1. Al4V8C3N (P-3m1, no. 164): r2SCAN density 5.00 g/cm3, decomposition energy ΔE_d (compound minus competing phases) 9 meV atom⁻¹, cohesion energy 5.63 eV per atom, density of states at the Fermi energy 0.58 per eV per atom
2. titanium nitride fluoride (TiNF) (R-3m, no. 166): HSE06 calculated smallest direct band-gap energy E_g,dir 2.95 eV
3. ZnThSbN (P4/nmm, no. 129): r2SCAN heat of formation -1.18 eV per atom
4. SnGaZr (Cmmm, no. 65): r2SCAN net spin moment 0.00 μB/atom
5. Ga4Na(100) (I4/mmm, no. 139): r2SCAN surface energy 0.66 J m⁻²
6. zinc thioaluminate (ZnAl2S4) (P2_1/m, no. 11), (001) face: r2SCAN+rVV10 ionisation energy 6.96 eV
7. PtLi2Cl6 (P-31m, no. 162): r2SCAN+rVV10 calculated E_g 2.30 eV
8. Pd3Cu-coated rhenium (0001) at 180 °C under a strain of −2%: PBE minimum energy change for swapping with a second-layer atom 0.86 eV, E_ads(CO) -1.27 eV, M–CO stretching frequency of atop CO 407 cm^-1, C–O stretching frequency of atop CO 2047 cm^-1
9. NaScO2 (P63/mmc): r2SCAN stabilisation energy of the self-trapped hole relative to the delocalised hole 0.34 eV, depth of the hole polaron level 1.10 eV
10. rhombohedral neodymium oxyfluoride: r2SCAN volume per atom 14.9 A^3/atom; vs experiment: volume = 14.74 Å³/atom (diffraction)
11. IrLa (P4/mmm, no. 123): r2SCAN+rVV10 net spin moment 0.00 μB/atom
12. Si: silicon with 1 C and 2 In added, and 2 Si removed, structure 07985b: PBEsol energy relative to the starting structure -0.24 eV
13. Pb3Br7 (C2/m, no. 12): r2SCAN+rVV10 net spin moment 0.00 μB/atom
14. SnSi37 (R3, no. 146): r2SCAN calculated E_g 0.76 eV
15. BaIr2SiP (I4mm): r2SCAN volume per atom 20.6 A^3/atom
16. HfLu3N4(100) (Pm-3m, no. 221): PBE surface energy 1.22 J m⁻²